{"compound": "As3Mg2PSi2", "space_group": "C2", "method": "HSEsol", "volume per atom [Å³ per atom]": 22.3}
{"compound": "N4WZr4", "space_group": "I4/m", "method": "DFT-r2SCAN", "enthalpy of formation [eV atom⁻¹]": -1.53}
{"compound": "Y5Zn2", "space_group": "C2/c", "method": "DFT-r2SCAN", "remark": "the magnetic order is undecided", "maximum local moment m_max [Bohr magnetons]": 0.06, "net magnetization [T]": 0.03, "absolute value of the spin polarization at EF [%]": 36, "magnetic energy difference ΔE = E_other − EFM (lowest-energy other order) [meV per magnetic atom]": 1}
{"compound": "Cd4ZnS5", "space_group": "R3m", "method": "at 0 K, r2SCAN", "maximum clamped Pockels coefficient r^S [pm/V]": 3.67, "highest ratio of constant-strain n³r to relative permittivity along the field [pm/V]": 5.40, "clamped n³r along the optimal direction [pm/V]": 48.1}
{"compound": "3R-CuInO2", "method": "DFT-HSE06", "optical birefringence at a wavelength of 193 nm based on the HSE06 electronic structure": 0.534, "n(193 nm, HSE06)": 1.86}
{"compound": "Co4Ni3", "space_group": "R-3m", "method": "r2SCAN+rVV10", "enthalpy of formation [eV atom⁻¹]": 0.01}
{"compound": "Ca4O9Ta2", "space_group": "P-3c1", "method": "a calculation of effective masses (r2SCAN on HSE06's structure, without spin-orbit coupling)", "splitting between the spin-up and spin-down conduction band minima [eV]": 0.00, "splitting between the lowest and next conduction bands at the conduction band minimum [eV]": 0.26, "smallest energy separation to the next band among states near the valence band maximum [eV]": 0.00, "minimum eigenvalue of the hole effective-mass tensor [m_0]": 20.09, "splitting between the spin-up and spin-down valence band maxima [eV]": 0.00, "energy separation to the next band at the valence band maximum [eV]": 0.05}
{"compound": "CHfNTi", "space_group": "R3m", "method": "Eliashberg theory (on r2SCAN's linear response, with PBEsol's spin-orbit correction)", "clean-limit coherence length [nm]": 324, "electron–phonon coupling constant times mean square phonon energy (r2SCAN, including any spin–orbit correction) [meV²]": 1071, "ω_log (r2SCAN, with any SOC correction) [meV]": 36.2}
{"compound": "Ag3In(PO4)2", "space_group": "C2/m", "method": "r2SCAN+rVV10", "volume per atom [Å³ per atom]": 12.4}
{"compound": "stannite Ag2S4SnZn", "method": "HSE06, of the electrons alone, at long wavelengths", "n_max − n_min": 0.066, "optical index n": 2.436}
{"compound": "MnO4V", "space_group": "Imma", "method": "DFT-r2SCAN", "volume per atom [Å³ per atom]": 10.3}
{"compound": "Li2SiZn", "space_group": "P63/mmc", "method": "DFT-r2SCAN", "transport spin polarization (negative if minority spins dominate) [%]": 0.00, "minimum plasma frequency over all directions [eV]": 1.74, "maximum plasma frequency over all directions [eV]": 3.40, "ρλ figure of merit [10⁻¹⁶ Ω m²]": 44.5, "(ρλ)_min (best transport axis) [10⁻¹⁶ Ω m²]": 33.2, "worst-axis ρλ product [10⁻¹⁶ Ω m²]": 138.1}
{"compound": "Sb4Te3S3", "space_group": "Pmc21", "method": "HSE06+D3", "calculated band gap [eV]": 1.22}
{"compound": "Se3SiY4", "space_group": "I4/mmm", "method": "DFT-r2SCAN", "transport spin polarization (negative if minority spins dominate) [%]": 0.00, "minimum plasma frequency over all directions [eV]": 3.53, "maximum plasma frequency over all directions [eV]": 4.60, "ρλ figure of merit [10⁻¹⁶ Ω m²]": 19.8, "(ρλ)_min (best transport axis) [10⁻¹⁶ Ω m²]": 17.4, "worst-axis ρλ product [10⁻¹⁶ Ω m²]": 27.1}
{"compound": "RuSb", "space_group": "Pnma", "method": "DFT-r2SCAN", "magnetic moment [μ_B/atom]": 0.00}
{"compound": "InNaO6Si2 clinopyroxene", "measured": "bulk modulus = 109 GPa (single crystal, single-crystal X-ray diffraction in a diamond anvil cell to 7.83 GPa)", "method": "r2SCAN+rVV10", "bulk modulus B [GPa]": 112}
{"compound": "TaNiAl", "space_group": "Amm2", "system": "(013) surface", "method": "DFT-r2SCAN", "E_surf [J m⁻²]": 2.52}
{"compound": "TmFe2Si2", "space_group": "I4/mmm", "method": "r2SCAN+DMFT at 600 K with a fixed double counting, paramagnetic, from the conductivity under 0.5 eV", "ħω_p (DMFT, σ(ω) integrated from 0 to 0.5 eV) [eV]": 3.84}
{"compound": "Be2MgTe3", "space_group": "Cc", "system": "temperature: 300", "method": "r2SCAN+rVV10", "r2SCAN Boltzmann-transport lattice thermal conductivity κl along the best-conducting direction at room temperature [W/mK]": 15.95, "direction-averaged phonon thermal conductivity of the isotopically pure crystal at room temperature from the Boltzmann transport equation with r2SCAN [W/mK]": 17.51, "r2SCAN BTE 4ph share of heat-carrying phonon scattering at room temperature [%]": 10.4, "cutoff MFP giving half of the total lattice thermal conductivity at room temperature by the BTE with the r2SCAN meta-GGA [nm]": 129.5, "lattice thermal conductivity along the a axis at room temperature from the Boltzmann transport equation with r2SCAN [W/mK]": 15.94, "lattice contribution to the thermal conductivity along b at room temperature (Boltzmann transport, r2SCAN meta-GGA) [W/mK]": 14.81}
{"compound": "MgNa2Te2", "space_group": "Ibam", "method": "DFT-r2SCAN", "ε_elec from r2SCAN": 4.61}
{"compound": "BPSi2", "space_group": "I-42d", "system": "carriers: holes", "method": "HSE06 with spin-orbit coupling where it matters, averaged at 300 K, over all directions", "average effective mass of holes with the HSE06 hybrid functional [m_0]": 0.36}
{"compound": "CrB-type SiSr", "system": "gap: HSE06, wavelength: 260, period: 100, width: 30, height: 150", "method": "r2SCAN, with independent particles", "thin-film refractive index (n) at λ = 260 nm": 1.81, "Im(ñ) of the film at 260 nm": 2.23}
{"compound": "Sn2P2Se6", "space_group": "Pc", "measured": "Sn2P2Se6 (P21/c): volume = 25.25 Å³/atom (diffraction)", "method": "r2SCAN+rVV10", "volume per atom [Å³ per atom]": 26.2}
{"compound": "CdZnGe2P4", "space_group": "I-4", "method": "r2SCAN+rVV10", "bulk modulus B [GPa]": 81}
{"compound": "Sr2NiMoO6", "space_group": "I4/m", "system": "(001) surface", "method": "DFT-r2SCAN", "E_surf [J m⁻²]": 1.25}
{"compound": "FeMn3S6", "space_group": "P1", "system": "temperature: 300", "method": "DFT-r2SCAN", "r2SCAN four-phonon scattering fraction for heat-carrying modes at room temperature [%]": 16.3, "cutoff MFP giving half of the total lattice thermal conductivity at room temperature by the BTE with the r2SCAN meta-GGA [nm]": 17.5}
{"compound": "Cd2CsI5", "space_group": "P21/m", "method": "r2SCAN+rVV10", "remark": "without LO-TO splitting", "maximum zone-center phonon frequency (no LO-TO splitting) [cm-1]": 199}
{"compound": "Sr2SbBr", "space_group": "R-3m", "method": "phonons at Γ and the response to a field (r2SCAN+rVV10)", "total (electronic + ionic) dielectric constant passed to AMSET": 12.4, "effective POP energy [meV]": 17}
{"compound": "NaGaGe2O6", "space_group": "C2/c", "method": "Boltzmann equation in r2SCAN", "wave-like tunneling fraction of the lattice thermal conductivity at room temperature from the Boltzmann transport equation with r2SCAN [%]": 15.23, "max-to-min anisotropy ratio of the phonon thermal conductivity at room temperature from r²SCAN BTE calculations": 1.56, "worst-direction phonon thermal conductivity kph at room temperature (Boltzmann transport, r2SCAN) [W/mK]": 3.00, "mean ratio of phonon line width to phonon frequency at room temperature (DFT-BTE, r2SCAN) [%]": 2.96, "average κL (r2SCAN, 300 K) [W/mK]": 3.7}
{"compound": "Cu2O8Sr5", "space_group": "I4/mmm", "method": "AMSET without the carriers' screening of phonons (r2SCAN's bands fitted to HSE06's, with spin-orbit coupling)", "fraction of electron scattering due to polar phonons in the pure crystal at 600 K [%]": 99, "n-type power factor anisotropy at 600 K (AMSET, best-axis peak over worst-axis value at the same doping)": 10.5, "peak n-type thermoelectric power factor S²σ at 600 K along the most favorable axis, from AMSET [μW/(cm K²)]": 3.3, "n-type electrical conductivity from AMSET at a carrier density of 10¹⁹ cm⁻³ and T = 600 K [S/cm]": 8, "electron drift mobility μ computed using AMSET at a carrier density of 10¹⁹ cm⁻³ and 600 K [cm²/(V s)]": 5}
{"compound": "Mn2Nb2O9Zn2", "space_group": "P-3c1", "method": "DFT-HSE06", "calculated Eg^dir [eV]": 3.33, "calculated energy gap including spin-orbit interaction [eV]": 3.02}
{"compound": "GaO6TaTi", "space_group": "Pna21", "method": "r2SCAN with the gap of HSE06, with independent particles", "Im(ñ) of the film at 532 nm": 0.00, "thin-film refractive index (n) at λ = 532 nm": 2.25}